Calculated properties

B2 ErAu was studied in LAK, where its unit-cell edge length a equals 3.594 Å. As measured, it has a = 3.535 Å (diffraction).